Benchmark for PrScO3 (Pnma)

Band gap. Calculations give 4.55 eV with r²SCAN+U, with Pr³⁺ and U = 5 eV, on the r²SCAN structure. Measurements give 4.74 eV.

Volume. Calculations give 12.58 Å³/atom with LDA, 13.45 Å³/atom with LAK, 13.13 Å³/atom with revPBE+D3, 13.02 Å³/atom with r²SCAN+rVV10, 13.04 Å³/atom with SCAN, 13.64 Å³/atom with revPBE, 13.03 Å³/atom with r²SCAN+D3, 13.47 Å³/atom with BEEF-vdW, 13.38 Å³/atom with PBE, 13.09 Å³/atom with HSE06, 13.09 Å³/atom with PBE0, 13.06 Å³/atom with r²SCAN+D4, 13.08 Å³/atom with r²SCANh and 13.15 Å³/atom with r²SCAN. Experiment gives 13.01 Å³/atom (298 K, diffraction).

Density. Calculations give 5.94 g/cm³ with HSE06, 5.91 g/cm³ with r²SCAN, 5.8 g/cm³ with PBE, 6.17 g/cm³ with LDA and 5.96 g/cm³ with r²SCAN+rVV10. In the lab it is 5.965 g/cm³ (perovskite, from unit-cell volume).